Calculated properties

* tetragonal CrN in I4/mmm: DFT (PBE) largest spin moment on one atom 2.116 μB; vs experimental value: CrN (phase not stated): ordered moment = 2.4 μB (for Cr, 77 K)
* monoclinic LiGd4CuO7 in C2/m: PBE+U largest spin moment on one atom 6.840 μB
* gamma-Ni, AFM, alternating (001) planes: PW91 largest spin moment on one atom 0.000 μB; vs experimental value: Ni (Fm-3m): ordered moment = 0.6 μB (for Ni, reduced to saturation at 0 K)
* hexagonal W2Mn3Si in P63/mmc: DFT (PBE) largest spin moment on one atom 1.380 μB
* tetragonal ScFe2O4 in I41/a: r2SCAN meta-GGA largest spin moment on one atom 3.640 μB
* orthorhombic Sr3LaCr2O8 in Amm2: r2SCAN meta-GGA largest spin moment on one atom 2.680 μB
* MnTiO3-II, under biaxial strain of -2.25% in the (0001) plane, other dimensions fixed: DFT (PBEsol) largest spin moment on one atom 3.908 μB, energy relative to the unstrained cell 15.13 meV/atom, mean in-plane stress, positive in tension -9.986 GPa; vs experimental value: unstrained MnTiO3 (R3c): ordered moment = 3.9 μB (for Mn, at 2 K, by neutron diffraction)
* orthorhombic VTiO4 in Cmmm, constrained to the GeTiO4 lattice: HSE06 hybrid DFT largest spin moment on one atom 0.791 μB